Computed values

W3Re (221) (space group Pm-3n) | r2SCAN meta-GGA | surface energy per unit area: 3.76 J m⁻²
Sr2Cu2ZnO2S2 (space group I4/mmm) | r2SCAN meta-GGA | bulk modulus K: 88 GPa
Hf5GaSn3 (10-11) (space group P63/mcm) | r2SCAN meta-GGA | surface energy per unit area: 1.77 J m⁻²
α-Ga2O3 (10-11) | r2SCAN+U | surface energy per unit area: 1.62 J m⁻²
double perovskite Ba2MgMoO6 (100) | r2SCAN meta-GGA | surface energy per unit area: 1.17 J m⁻²
CoPt15Se16 (space group Fmmm) | r2SCANh | formation enthalpy: -0.45 eV atom⁻¹
InSb2Se (space group P4/mmm) | DFT (PBEsol) | bulk modulus K: 61 GPa
Zr3AlO (131) (space group Cmcm) | r2SCAN+rVV10 | surface energy per unit area: 2.05 J m⁻²
LaCu3Si2 (space group C2/m) | r2SCAN meta-GGA | bulk modulus K: 113 GPa
Sr2O(CN2) (space group R-3m) | r2SCAN+rVV10 | V/N: 16.7 A^3/atom
Cu(C5H3O2N2)(N3) (space group C2/c) | r2SCAN+rVV10 | formation enthalpy: -0.09 eV atom⁻¹
LaVO3 (space group Pnma) | r2SCAN+U+rVV10 | theoretical density: 6.57 g/cm^3 | energy relative to competing phases: -67 meV atom⁻¹
NbVO5 (space group Pnma) | r2SCAN meta-GGA | theoretical density: 3.22 g/cm^3 | energy relative to competing phases: -36 meV atom⁻¹ | crystal binding energy relative to isolated atoms: 6.33 eV atom⁻¹
Zr48GeSi15 (space group P1), dilute Ge solute | r2SCAN meta-GGA | dopant heat of solution ΔH_sol: -2.49 eV | dopant ΔH_sol at saturation: -0.07 eV | volume change per dopant atom: 1.7 Å³ | solute-vacancy binding energy: 0.00 eV
Hg4CdS5 (space group P3m1), (11-22) surface | r2SCAN+rVV10 | surface energy per unit area: 0.42 J m⁻²
Ti2HgN (space group P63/mmc) | DFT (PBEsol) | formation enthalpy: -1.18 eV atom⁻¹
Hg2SnSiP4 (100) (space group I-4) | r2SCAN+rVV10 | surface energy per unit area: 0.84 J m⁻²
tetragonal YC2 (space group I4/mmm) | r2SCAN meta-GGA | G: 47 GPa | modulus of elasticity: 124 GPa
TlInS (space group P31m) | r2SCAN+rVV10 | formation enthalpy: -0.42 eV atom⁻¹
Ba7MgW8O32 (010) (space group P1) | r2SCAN meta-GGA | surface energy per unit area: 0.37 J m⁻²
orthorhombic SrNbO3 (001) | r2SCAN+rVV10 | surface energy per unit area: 1.65 J m⁻²
1T-TiS2 (space group P-3m1) | r2SCAN+rVV10 | formation enthalpy: -1.51 eV atom⁻¹ [observed: formation enthalpy -407 kJ/mol (powder, thermochemical tables of Kubaschewski et al.)]
Sr2VN3 (space group C2/c), neutral Vac_N defect, N-rich | r2SCAN meta-GGA | ΔE_f: 3.34 eV
KZnP (11-24) (space group P63/mmc) | r2SCAN meta-GGA | surface energy per unit area: 0.52 J m⁻²